DFT results

At the PBEsol level, CoAl2 (P-3m1) shows a volume of 13.3 Å³/atom.
At the PBE level, lanthanum incorporated on the zirconium sublattice (La_Zr) (site 2 of 2) in orthorhombic Zr2CeCaO7 (Imma, no. 74) (1 out of 8) shows a net spin moment of the cell of 1 μB and a largest spin moment on one atom of 0.236 μB.
At the PBE+D3(BJ) level, hexagonal W2S3Se (P-6m2, no. 187) shows a calculated widest gap near the Fermi level of 0.530 eV and a calculated gap between filled and empty levels of 0.530 eV.
According to PBEsol, vanadium incorporated on the titanium sublattice (site 2 of 2) in monoclinic Ti2SrBaO6 (Pm, no. 6) (12.5% V doping) has a lattice constant a of 3.939 Å, a lattice constant b of 3.930 Å, a lattice constant c of 7.889 Å, a mean distance from the doped site to its 6 nearest neighbours of 1.935 Å and a change in volume per atom of -0.869 %.
At the rev-vdW-DF2 level, monoclinic Zn2MgCdTe4 (Pm, no. 6) shows a calculated band gap of 0.99 eV.
According to PBE, a neutral vacant ruthenium site (Va_Ru) (site 4 of 5) in orthorhombic Pt3Ru5 (Pmm2, no. 25) (32 atoms per supercell) has a mean outward shift of the defect site's first shell of neighbours of -0.011 Å and a largest shift of a host atom of 0.077 Å.
According to PET-OMAD-S (machine-learned potential), FeSi-type PtAl has a volume of 14.4 Å³/atom.
At the LDA level, the orthorhombic SnGe (100) surface (Pmna, no. 53) (6.4 Å thick hydrogen-passivated film) (remark: doubtful: it includes the strain energy of another functional's geometry) shows a surface energy relative to the bulk and H2 molecules of 0.326 J/m².
At the PW91 level, a (100)-oriented film of WTaGe2Si2 (~8 Å thick, indexed on the ordered crystal's axes) shows a density of states within about 0.2 eV of the Fermi level of 0.682 states/eV per atom.
At the PBE+D3 level, neutral phosphorus on the gallium site (P_Ga) (site 2 of 4) in trigonal Al2Ga4N3P3 (P3m1, no. 156) (36 atoms per supercell) (remark: doubtful) shows a net spin moment of the cell of 0.125 μB and a largest spin moment on one atom of 0.021 μB.
At the r²SCAN level, chlorine incorporated on the oxygen sublattice (Cl_O) (3-fold site) in γ-HMnO2 (1 out of 16) shows a calculated widest gap near the Fermi level of 0.710 eV and a calculated gap between filled and empty levels of 0.000 eV.
At the PBEsol level, the rhombohedral InScN2 (11-20) surface (R-3m, no. 166) (8.1 Å thick) shows an ionization energy of 3.97 eV.
According to r²SCAN+D3(BJ), neutral bismuth on the selenium site (Bi_Se) (next to 3 Bi and 3 Sb) in monoclinic BiSb3Se3Te3 (Cm, no. 8) (30 atoms per supercell, pure elements as reference) has a defect formation energy of 1.89 eV.
According to r²SCAN, orthorhombic MnLaSi2 (Cmcm, no. 63) has a net moment of 0.77 μB/atom. As measured, it has a net moment of 0.45 μB/atom (extrapolated to infinite field, at 4.2 K, by magnetic measurements, on a polycrystal).
According to PBEsol, Mg3Tm (Pm-3m) has a lattice constant a of 4.669 Å, a density of 3.946 g/cm³, a mean distance to the nearest neighbour of 3.302 Å and a shortest distance between two atoms of 3.302 Å.
At the vdW-DF-cx level, Cd substituting for Al in LaYAl2O6 (R32) (1 in 8) (remark: doubtful: a missing or small moment may come from starting with too little spin, or none) shows a calculated widest gap near the Fermi level of 4.554 eV and a calculated gap between filled and empty levels of 0.000 eV.